GeSi₅ (P3m1), (0001) biaxial strain, ε = +0.75% by PBEsol => lattice constant a 3.897 Å, lattice constant c 9.438 Å, density 2.850 g/cm³, mean distance to the nearest neighbour 2.363 Å, shortest distance from Ge to its first shell of neighbours 2.391 Å, longest distance from Ge to its first shell of neighbours 2.402 Å
LaNaO₆Ti₂ (I4̄2m) by PBEsol => lattice constant a 5.405 Å, lattice constant c 7.797 Å, density 5.156 g/cm³, mean distance to the nearest neighbour 2.055 Å, shortest distance from O to its first shell of neighbours 1.947 Å, longest distance from O to its first shell of neighbours 1.949 Å
A7 Sb, (0001) biaxial strain, ε = -1% by PBE => lattice constant a 4.333 Å, lattice constant c 11.67 Å, density 6.392 g/cm³, mean distance to the nearest neighbour 2.938 Å, shortest distance from Sb to its first shell of neighbours 2.938 Å, longest distance from Sb to its first shell of neighbours 2.938 Å [experiment: unstrained Sb (hexagonal, R-3m): density 6.69 g/cm³ (293 K); unstrained Sb (rhombohedral, R-3m): a = 4.307, c = 11.273 Å (hexagonal axes)]
β-O₅V₂ by PBE+D3(BJ) => lattice constant a 6.316 Å, lattice constant b 3.547 Å, lattice constant c 7.270 Å, density 3.708 g/cm³, mean distance to the nearest neighbour 1.699 Å, β of the conventional cell 90.03 ° [experiment: a = 7.102, b = 3.567, c = 6.274 Å (powder X-ray diffraction, on the paper's own axes); O5V2 (rhombic, Pmmn): density 3.357 g/cm³ (291 K)]
Ti4MoN5 (R-3m), +1.5% uniaxial strain along [0001] by PBEsol => lattice constant a 2.956 Å, lattice constant c 37.51 Å, density 6.276 g/cm³, mean distance to the nearest neighbour 2.105 Å, shortest distance from N to its first shell of neighbours 2.087 Å, longest distance from N to its first shell of neighbours 2.171 Å
AlBrNNa (R3m) by PBEsol => lattice constant a 3.859 Å, lattice constant c 21.82 Å, density 2.548 g/cm³, mean distance to the nearest neighbour 2.106 Å, shortest distance from N to its first shell of neighbours 1.694 Å, longest distance from N to its first shell of neighbours 1.694 Å
Hg₃Li (P6₃/mmc), (0001) biaxial strain, ε = +2.4% by PBEsol => lattice constant a 6.393 Å, lattice constant c 4.644 Å, density 12.30 g/cm³, mean distance to the nearest neighbour 2.932 Å, shortest distance from Li to its first shell of neighbours 2.932 Å, longest distance from Li to its first shell of neighbours 3.197 Å [experiment: unstrained Hg3Li (hexagonal, P63/mmc): a = 6.24, c = 4.794 Å]
Sn2SiGeO8 (Pmmm) by PBEsol => lattice constant a 3.009 Å, lattice constant b 6.415 Å, lattice constant c 6.536 Å, density 6.136 g/cm³, mean distance to the nearest neighbour 1.906 Å, shortest distance from Si to its first shell of neighbours 1.805 Å
H₂Mg₂O₃, nanosheet by PBEsol => lattice constant a 3.062 Å, height between the outermost atoms 6.443 Å, shortest distance from O to its first shell of neighbours 0.967 Å, longest distance from O to its first shell of neighbours 2.145 Å
AgAsCs₂I₆ (Fm3̄m), pressure: 2 GPa by PBE => lattice constant a 11.53 Å, density 5.239 g/cm³, mean distance to the nearest neighbour 3.101 Å, mean distance from the Cs site to its 12 nearest neighbours 4.078 Å
Al₂B₄N₅P (Cm), pressure: 0.5 GPa by r2SCAN+rVV10 => lattice constant a 14.53 Å, lattice constant b 2.574 Å, lattice constant c 8.250 Å, density 2.322 g/cm³, mean distance to the nearest neighbour 1.544 Å, shortest distance from Al to its first shell of neighbours 1.741 Å
C₂HfSi (R3m), (0001) biaxial strain, ε = -1% by PBEsol => lattice constant a 3.248 Å, lattice constant c 16.77 Å, density 7.494 g/cm³, mean distance to the nearest neighbour 1.958 Å, shortest distance from Hf to its first shell of neighbours 2.086 Å, longest distance from Hf to its first shell of neighbours 2.211 Å
Cu₂Gd₃NdSi₆ (P6/mmm) by PBE+U => lattice constant a 8.047 Å, lattice constant c 4.189 Å
Co₄Fe₅Ni (P4/mmm), (001) biaxial strain, ε = -1% by PBEsol => lattice constant a 2.791 Å, lattice constant c 14.03 Å, density 8.718 g/cm³, mean distance to the nearest neighbour 2.418 Å, shortest distance from Co to its first shell of neighbours 2.410 Å, longest distance from Co to its first shell of neighbours 2.810 Å
ordered Hg₀.₅Cd₀.₅CO₃ (R3̄) by PBE => lattice constant a 5.067 Å, lattice constant c 16.89 Å, density 5.745 g/cm³, mean distance to the nearest neighbour 1.515 Å, shortest distance from Hg to its first shell of neighbours 2.420 Å, longest distance from Hg to its first shell of neighbours 2.420 Å
Be₂GeLiSi (P4/nmm), (001) biaxial strain, ε = -0.5% by PBE => lattice constant a 3.736 Å, lattice constant c 10.15 Å, density 2.948 g/cm³, mean distance to the nearest neighbour 2.377 Å, shortest distance from Be to its first shell of neighbours 2.196 Å, longest distance from Be to its first shell of neighbours 2.392 Å
Sn2Ge3Si3 (Pm) by PBE => lattice constant a 5.873 Å, lattice constant b 4.139 Å, lattice constant c 8.285 Å, density 4.449 g/cm³, mean distance to the nearest neighbour 2.488 Å, β of the conventional cell 90.19 °
ordered Hf₀.₂₅Zr₀.₇₅O₂ (I4̄2m) by PBE => lattice constant a 5.115 Å, lattice constant c 10.56 Å, density 6.976 g/cm³, mean distance to the nearest neighbour 2.075 Å
Y2Al3BN6 (Cm), at 4.5 GPa by PBE => lattice constant a 12.11 Å, lattice constant b 3.135 Å, lattice constant c 7.588 Å, density 4.081 g/cm³, mean distance to the nearest neighbour 1.828 Å, shortest distance from Al to its first shell of neighbours 1.836 Å
Ge₂Se₃Sn₄Te₃ (P2/m), pressure: 2 GPa by r2SCAN => lattice constant a 7.336 Å, lattice constant b 4.238 Å, lattice constant c 10.43 Å, density 6.349 g/cm³, mean distance to the nearest neighbour 2.974 Å, shortest distance from Te to its first shell of neighbours 2.902 Å
Ba₂O₆RuTi (Fm3̄m) by PBE => lattice constant a 8.043 Å, density 6.632 g/cm³, mean distance to the nearest neighbour 2.171 Å
BFeHgO₄ (Ccc2) by PBE+U => lattice constant a 8.861 Å, lattice constant b 14.84 Å, lattice constant c 6.287 Å
Au₂NiPdSn₄ (P3̄m1), (0001) biaxial strain, ε = -1.2% by PBEsol => lattice constant a 4.079 Å, lattice constant c 10.97 Å, density 10.86 g/cm³, mean distance to the nearest neighbour 2.657 Å, shortest distance from Sn to its first shell of neighbours 2.612 Å, longest distance from Sn to its first shell of neighbours 2.799 Å
ordered Mg₀.₂₅Zn₀.₇₅O (P3m1), (101̄0) biaxial strain, ε = -0.75% by PBE => lattice constant a 3.306 Å, lattice constant c 20.88 Å, density 4.817 g/cm³, mean distance to the nearest neighbour 1.994 Å, shortest distance from O to its first shell of neighbours 1.981 Å, longest distance from O to its first shell of neighbours 2.012 Å